Simulation summary

trigonal CdZnS2 in P3m1; DFT-PBEsol (remark: without LO-TO splitting); highest Γ-point phonon frequency: 325 cm⁻¹
AuIn4AlTe8 in P-42m; PET-OMAD-S (machine-learned potential) (remark: without LO-TO splitting); highest Γ-point phonon frequency: 308 cm⁻¹
cubic La2AuGe in Fm-3m; HISS+SOC (remark: without LO-TO splitting); highest Γ-point phonon frequency: 120 cm⁻¹
trigonal Pb4HgZnTe6 in P3m1; B3LYP (remark: without LO-TO splitting); highest Γ-point phonon frequency: 141 cm⁻¹
tetragonal MnAu2 in I4/mmm, lattice parameters set to TiAu2 values; DFT-r2SCAN (remark: without LO-TO splitting); highest Γ-point phonon frequency: 169 cm⁻¹
hexagonal VIrPd in P6_3/mmc; SevenNet-0 (machine-learned potential) (remark: without LO-TO splitting); highest Γ-point phonon frequency: 210 cm⁻¹
ReIr5 in Cmmm, +1.5% biaxial strain in the (001) plane; DFT-r2SCAN (remark: without LO-TO splitting); highest Γ-point phonon frequency: 197 cm⁻¹
tellurobismuthite (bismuth telluride), +3% uniaxial strain parallel to [11-20]; r²SCAN+D3(BJ) (remark: without LO-TO splitting); highest Γ-point phonon frequency: 142 cm⁻¹; vs lab value: unstrained Bi2Te3 (R-3m): highest zone-centre phonon = 132.1 cm⁻¹ (Raman)
tetragonal strontium orthogermanate in I4/mmm; DFT-PBEsol (remark: without LO-TO splitting); highest Γ-point phonon frequency: 602 cm⁻¹
cinnabar cadmium telluride in P3_121, +1.2% equibiaxial strain in (10-10); Stillinger-Weber (force field) (remark: without LO-TO splitting); highest Γ-point phonon frequency: 141 cm⁻¹; vs lab value: unstrained CdTe (F-43m): highest zone-centre phonon = 141 cm⁻¹ (Raman scattering)
Ti2CuGe in P4/mmm, -1% biaxial strain in the (001) plane; HSEsol (remark: without LO-TO splitting); highest Γ-point phonon frequency: 351 cm⁻¹
tetragonal TiRuNiAl in P4mm; DFT-PBEsol (remark: without LO-TO splitting); highest Γ-point phonon frequency: 411 cm⁻¹
tetragonal BeAg2SnTe4 in I-42m; PET-OMat-S (machine-learned potential) (remark: without LO-TO splitting); highest Γ-point phonon frequency: 433 cm⁻¹
tetragonal CsKHgO2 in I4mm; DFT-r2SCAN (remark: without LO-TO splitting); highest Γ-point phonon frequency: 619 cm⁻¹
monoclinic Y2AgF8 in C2/m; HSE12 (remark: without LO-TO splitting); highest Γ-point phonon frequency: 492 cm⁻¹
trigonal bismuth sulfoiodide in P3m1; SevenNet-0+D3(BJ) (machine-learned potential) (remark: without LO-TO splitting); highest Γ-point phonon frequency: 218 cm⁻¹; vs lab value: BiSI (Pnma): highest zone-centre phonon = 284 cm⁻¹ (film, Raman)